formula & space group & system & functional & remark & result & experiment \\
\hline
SrNiAl2 & R3m & Ag substituting for Ni, 25% Ag & DFT-HSE06 & - & near-Fermi-level density of states (DOS, window half-width ≈ 0.4 eV) 0.455 states/eV per atom & - \\
Ta$_{13}$Nb$_3$ & Amm2 & neutral niobium vacancy (VNb) (next to 2 Nb and 6 Ta), cell size N$_{atoms}$ = 32 & DFT-r2SCAN & doubtful & near-Fermi-level density of states (DOS, window half-width ≈ 0.4 eV) 1.171 states/eV per atom & - \\
IrRh$_2$Ni$_2$Al$_5$(11$\bar{2}$0) & R3m & 6.2 Å slab & HSE12s & doubtful & near-Fermi-level density of states (DOS, window half-width ≈ 0.2 eV) 0.375 states/eV per atom & - \\
monoclinic ordered Rb$_{0.5}$K$_{1.5}$AuSb & Pm, monoclinic & neutral Au monovacancy (VAu), 32 atoms per supercell, pure elements as reference & SCAN+rVV10 & doubtful: it includes the strain energy of another functional's geometry & ΔE$_f$ 1.4 eV & - \\
TiMoVO$_6$(100) & P4$_2$nm & 7.0 Å slab & DFT-PBEsol & - & magnetization M 0.0 Bohr magnetons per atom & - \\
Zn2CdTe3 & Cmc21 & (100) surface, 13.1 Å film & DFT-HSE06 & - & average nearest-neighbor distance 2.650 Å; film thickness (nucleus to nucleus) 11.63 Å; shortest interatomic distance 2.579 Å & - \\
Sb$_2$S$_2$Te & R3m & bismuth dopant on an antimony site (BiSb) (next to 3 S and 3 Te), on 1 of 14 sublattice sites & HSE06+D3(BJ) & doubtful: the cells may differ in a second way, such as a distortion that only some of them made, so their differences needn't come from the stated change & theoretical largest gap near E$_F$ 1.179 eV; theoretical energy of the lowest unoccupied state relative to the highest occupied state 1.179 eV & - \\
Zn$_3$Ga$_2$Ge$_3$N$_8$ & P$\bar{4}$ & - & DFT-PBEsol & - & bulk modulus B 182 GPa & - \\
La$_2$Pt$_8$P & Cm & neutral platinum vacancy (VPt) (site 1 of 5), relative to the pure elements, supercell of 33 atoms & r²SCAN+SOC & doubtful: it includes the strain energy of another functional's geometry & ΔE$_f$ 1.4 eV & - \\
ZrSi$_2$ & C2/c & indium dopant on a silicon site (InSi) (next to 4 Si and 4 Zr), on 1 of 20 sublattice sites & DFT-r2SCAN & - & energy of substitution 0.6 eV & - \\
ScNiSn & P-62m & - & PBEsol+DMFT & - & largest long-lived d-shell local moment in the paramagnetic state 0.047 Bohr magnetons; maximum equal-time d-shell moment 0.994 Bohr magnetons; m*/m$_{band}$ 1.111 & - \\
Ti4AlC3 & P63/mmc & - & r²SCAN+SOC & - & near-Fermi-level density of states (DOS, window half-width ≈ 0.4 eV) 0.266 states/eV per atom & - \\
Ti$_3$Hf$_2$C$_2$N$_3$ & R$\bar{3}$m & neutral carbon vacancy (VC), cell size N$_{atoms}$ = 40 & DFT-HSE06 & - & near-Fermi-level density of states (DOS, window half-width ≈ 0.4 eV) 0.269 states/eV per atom & - \\
LiMnIrO$_6$ & P312 & - & DFT-PBEsol & doubtful; without LO-TO splitting & ω$_{max}$(Γ) 690 cm^-1 & - \\
In3AlGaSbAs4 & Cm & - & DFT-r2SCAN & doubtful: the gap is so narrow that the bands may be inverted & electron effective mass m* 0.03 mₑ & - \\
Sr5AgZn4 & P4/mmm & (110) surface, 10.7 Å film & DFT-r2SCAN & - & average nearest-neighbor distance 3.187 Å; film thickness (nucleus to nucleus) 8.467 Å; shortest interatomic distance 3.141 Å & - \\
monoclinic WO$_3$ & P2$_1$/c & - & DFT-HSE06 & - & theoretical largest gap near E$_F$ 2.696 eV; theoretical energy of the lowest unoccupied state relative to the highest occupied state 2.696 eV & band gap = 2.8 eV (monoclinic) \\
Ga$_2$SSe$_2$ & I4$_1$md & neutral selenium vacancy (VSe), relative to the pure elements, supercell of 30 atoms & DFT-HSE06 & - & ΔE$_f$ 2.3 eV & - \\
Zr$_2$S$_3$ & C2/m & neutral sulfur vacancy (VS) (site 2 of 2), cell size N$_{atoms}$ = 30 & DFT-HSE06 & - & near-Fermi-level density of states (DOS, window half-width ≈ 0.4 eV) 0.292 states/eV per atom & - \\
TaGe(001) & P2$_1$3 & 12.7 Å slab & r²SCAN+SOC & - & near-Fermi-level density of states (DOS, window half-width ≈ 0.2 eV) 0.384 states/eV per atom & - \\
La2Pd6Ga & C2/m & - & DFT-r2SCAN & - & avg. distance from Pd to its 10 NNs 2.879 Å & - \\
PbCdSn$_2$Se$_2$S$_2$ & C2/m & - & DFT-PBEsol & - & bulk modulus B 59 GPa & - \\
Cd2ZnSe3 & P3m1 & - & DFT-r2SCAN & - & theoretical lowest direct band-gap energy E$_{dir}$ 1.116 eV & Cd2ZnSe3 (alloy, P63mc): band gap = 1.99 eV (295 K, photoluminescence) \\
WPdNi$_2$Ge$_2$ & P4mm & neutral palladium-on-nickel antisite (PdNi), relative to the pure elements, supercell of 24 atoms & r²SCAN+rVV10 & - & ΔE$_f$ 0.4 eV & - \\
TiS$_3$ & P2$_1$/m & aluminum dopant on a titanium site (AlTi), on 1 of 8 sublattice sites & r²SCAN+D3(BJ) & doubtful: the moment doesn't fit the electron count, so bands are partly filled on this k-mesh & total magnetization of the cell 0.753 Bohr magnetons; maximum atom-resolved spin moment 0.090 Bohr magnetons & - \\
TaRhZn2 & P4mm & neutral Ta vacancy, 32-atom cell, from the pure elements & DFT-PBEsol & - & ΔE$_f$ 2.3 eV & - \\
Pt$_3$Cu$_4$ & R3 & nickel dopant on a copper site (NiCu) (site 1 of 2), on 1 of 16 sublattice sites & vdW-DF & - & near-Fermi-level density of states (DOS, window half-width ≈ 0.4 eV) 0.731 states/eV per atom & - \\
CaTaAs2 & R-3m & P substituting for As, 1 in 14 & r²SCAN-L & doubtful: it includes the strain energy of another functional's geometry & energy of substitution -0.4 eV & - \\
ScHf$_2$NbO$_8$ & C2 & fluorine dopant on an oxygen site (FO) (4-fold site), on 1 of 16 sublattice sites & r²SCAN+rVV10 & - & total magnetization of the cell 1 Bohr magnetons & - \\
tetrataenite (NiFe) & - & (110) surface, 8.7 Å slab & DFT-PBEsol & - & theoretical band gap 0.0 eV & - \\
IrRh$_4$ & - & (110)-oriented film, ≈8-Å-thick layer, film plane {210} in the underlying cubic frame, outermost Rh exchanged for Pt & HSE12s & - & near-Fermi-level density of states (DOS, window half-width ≈ 0.2 eV) 0.987 states/eV per atom & - \\
Sr3Pt7Zn2 & C2/m & Ni substituting for Zn, 1 in 6 & DFT-r2SCAN & - & near-Fermi-level density of states (DOS, window half-width ≈ 0.4 eV) 0.493 states/eV per atom & - \\